Task: estimate the r²SCAN+rVV10 result for Al8Se5S3 (Cm) (remark: doubtful).
Answer: mean electron mass 0.50 electron masses

Task: estimate the PBE result for tetragonal Ge2ZrSnO6 (P4/mmm).
Answer: density 5.464 g/cm³, mean distance to the nearest neighbour 2.207 Å, lattice constant a 5.771 Å, lattice constant c 4.117 Å and mean distance from the Ge site to its 12 nearest neighbours 2.894 Å

Q: What does SevenNet-l3i5 (machine-learned potential) give for rhombohedral CaPbF4 (R-3m)?
A: The bulk modulus is 69 GPa.

Q: What does r2SCAN give for tetragonal LaPb2NbO6 (P4/mmm)?
A: The lattice constant a is 4.345 Å, the lattice constant c is 8.591 Å, the density is 7.600 g/cm³ and the mean distance to the nearest neighbour is 2.251 Å.

Q: What does SevenNet-0+D3(BJ) (machine-learned potential) give for rhombohedral Mg2TiSiO6 (R3) (remark: without LO-TO splitting)?
A: The top optical phonon is 733 cm⁻¹.

Task: estimate the r2SCAN result for tetragonal Ga2PSb (P-4m2) (ordering with P-4m2 symmetry, 33% of pairs unlike).
Answer: calculated band gap 0.6 eV

Q: What does GLLB-SC give for Sn2SSe3 (P-3m1) (+1% biaxial strain in the (0001) plane)?
A: The mean electron mass is 0.38 electron masses.

Task: estimate the PET-OMAD-S (machine-learned potential) result for monoclinic In2PAs (Pm) (ordering with Pm symmetry, 56% of pairs unlike).
Answer: energy relative to the Pm order with 44% unlike pairs -1.938 meV/atom

Task: estimate the LDA result for InTe (C2/m).
Answer: bulk modulus 39 GPa
Experimentally, InTe (I4/mcm) has a bulk modulus of 28.7 GPa (high-pressure diffraction).

Task: estimate the PBE result for monoclinic BiSbSe3 (Cc) (biaxial ε∥ = +1%, (100) plane).
Answer: volume 31 Å³ per atom

Q: What does PBEsol give for rhombohedral KLaTe2 (R-3m) (ε = -3% along [1-100], all other strain components zero) (remark: without LO-TO splitting)?
A: The top optical phonon is 153 cm⁻¹.

Q: What does PET-OMat-S (machine-learned potential) give for grattarolaite (Fe3PO7) (biaxial ε∥ = -2.4%, (0001) plane) (remark: not the ground state)?
A: The volume is 12 Å³ per atom.
In experiments on unstrained Fe3PO7 (R3m), the volume is 11.54 Å³/atom (diffraction).

Q: What does SevenNet-l3i5 (machine-learned potential) give for Ca2TaSnO6 (P4/mmm) (remark: without LO-TO splitting)?
A: The top optical phonon is 646 cm⁻¹.

Task: estimate the LDA (VWN) result for Pd2Si (P-62m).
Answer: density of states within about 0.2 eV of the Fermi level 0.214 states/eV per atom

Task: estimate the PBE result for Au3PdCu4Sn4 (Amm2).
Answer: density of states within about 0.4 eV of the Fermi level 0.301 states/eV per atom

Q: What does r2SCAN give for cubic RbLiSe (F-43m)?
A: The energy of formation is -1.0 eV per atom.